{"compound": "BeHF", "space_group": "I2_12_12_1", "method": "r²SCAN", "volume [Å³ per atom]": 10.4}
{"compound": "Sr2Ca2Mg2P2BiSb", "space_group": "Cm", "method": "PET-MAD-S 1.6 (machine-learned potential)", "shear modulus (Hill average) [GPa]": 25.23, "Young's modulus (Hill average) [GPa]": 62.41, "highest zone-centre vibration of the computed cell [cm⁻¹]": 305.2, "energy of mixing from SrCaMgPSb and SrCaMgPBi in the Cmc21 structure [meV/atom]": 0.536, "Poisson's ratio (Hill average)": 0.237, "longitudinal speed of sound in a polycrystal [km/s]": 4.274}
{"compound": "Rb2CdI3Cl", "space_group": "Immm", "method": "DFT-LDA", "mean electronic relative permittivity": 3.757, "long-wavelength refractive index (mean over directions)": 1.938, "lowest optical phonon at the zone centre (negative if imaginary) [cm⁻¹]": -34.52}
{"compound": "In2Zr4BO", "space_group": "P-3m1", "method": "MACE-MPA-0 (machine-learned potential)", "bulk modulus [GPa]": 118}
{"compound": "W4SeTe7", "space_group": "Cm", "method": "HSE12s", "calculated smallest direct gap [eV]": 1.181}
{"compound": "AlInSc2N4", "space_group": "Cmmm", "method": "DFT-LDA", "remark": "without LO-TO splitting", "highest zone-center phonon [cm⁻¹]": 670}
{"compound": "Sc2Co2MnFeGe4", "space_group": "C222", "method": "AM05", "remark": "not the ground state; doubtful: the result may owe much to the strain of another method's geometry", "density of states within about 0.4 eV of the Fermi level [states/eV per atom]": 0.954, "spin polarisation near the Fermi level [%]": -26.41, "largest spin moment on one atom [μB]": 2.627}
{"compound": "In2K3I5", "space_group": "C2/m", "system": "fixed Tl3In2I5 cell", "method": "HSE", "calculated band gap [eV]": 3.09}
{"compound": "SnPd2Y", "space_group": "Fm-3m", "system": "at 2.5 GPa", "method": "HSE", "volume [Å³ per atom]": 18.9, "experiment": "SnPd2Y (Fm-3m) at ambient pressure: volume 18.96 Å³/atom (diffraction)"}
{"compound": "PbCdC4N4S4", "space_group": "C2", "method": "HSE", "calculated band gap [eV]": 3.65}
{"compound": "In2Pd", "space_group": "Fm-3m", "method": "HISS", "lowest optical phonon at the zone centre (negative if imaginary) [cm⁻¹]": 128.8}
{"compound": "SnAg2LaGe", "space_group": "I4mm", "method": "HISS", "volume [Å³ per atom]": 22.7}
{"compound": "Y4S4TeSe", "space_group": "C2/m", "method": "PET-OMat-S (machine-learned potential)", "formation energy [eV per atom]": -1.96}
{"compound": "D022 Ni3Ta", "system": "+2.4% isotropic strain within the (100) plane", "method": "HSE", "volume [Å³ per atom]": 12.2, "experiment": "unstrained Ni3Ta (I4/mmm): volume 12.26 Å³/atom (diffraction)"}
{"compound": "Lu2OSeF2", "space_group": "R-3m", "system": "+1% isotropic strain within the (11-20) plane", "method": "r²SCAN", "volume [Å³ per atom]": 14.9}
{"compound": "MnMgSe2", "space_group": "Cm", "method": "HSE", "remark": "not the ground state", "calculated band gap [eV]": 2.39}